DFT results

Calculations on a 2D form of TaMoSe4 (-1.5% uniaxial strain in its plane, at right angles to a shortest lattice vector) with rev-vdW-DF2 yield a density of states N(E) averaged over approximately EF ± 0.2 eV of 0.611 states/eV per atom.
With PBE, we obtain for FeNi3S8 (R-3, rhombohedral) (remark: doubtful: it includes the strain energy of another functional's geometry) a formation energy of -0.28 eV/atom.
With PBE, we obtain for TaMoN2 (P3m1, trigonal) a density of states N(E) averaged over approximately EF ± 0.4 eV of 0.370 states/eV per atom.
Calculations on cubic rubidium trifluoromanganate with LAK (remark: doubtful) yield a hole eff. mass (directional harmonic avg.) of 3.949 m0.
In the lab, ZrGeO4 (I41/a) shows a volume of 10.41 Å³/atom (diffraction). With PET-OMat-S (machine-learned potential), we obtain for zirconium orthogermanate (Cmmm, orthorhombic) a volume of 11.5 Å3/atom.
When SnBi2Te4 (R-3m) is measured, the formation enthalpy is -0.2524 eV/atom (298 K, EMF). Calculations on SnBi2Te4 (Cmme, orthorhombic) with PBE yield a formation energy of -0.14 eV/atom.
With PBEsol, we obtain for MgLuIn3Al3 (P-4m2, tetragonal) a crystal density of 6.324 g cm⁻³, an avg. NN distance rNN of 3.010 angstrom, a unit cell dimension a of 4.335 angstrom, a cell length c of 8.728 angstrom and a ⟨dNN⟩ (Al site, 12-fold coordination) of 3.055 angstrom.
As measured, Li2MnP2O7 (P21/c) has a volume of 11.08 Å³/atom (295 K, diffraction). With PBE+U, we obtain for Li2MnP2O7 (C2/c) a volume of 13.3 Å3/atom.
Calculations on wurtzite aluminium arsenide (+1.5% uniaxial strain along [1-100], other dimensions held) with GFN1-xTB (tight binding) yield an E_strain of 1.600 meV per atom and a uniaxial stress (tension positive) of 1.562 GPa.
Calculations on Hf3VAlSi3 (Pm, monoclinic) with PET-OMAD-S (machine-learned potential) yield a formation energy of -0.64 eV/atom.
With PBE+D3(BJ), we obtain for TaAsCl (P63mc, hexagonal) a volume of 19.6 Å3/atom.
Calculations on AlB2P3 (P-6m2, hexagonal) with PBE+D3(BJ) yield a crystal density of 2.549 g cm⁻³, an avg. NN distance rNN of 2.005 angstrom, a unit cell dimension a of 3.224 angstrom and a ⟨dNN⟩ (P site, 3-fold coordination) of 2.034 angstrom.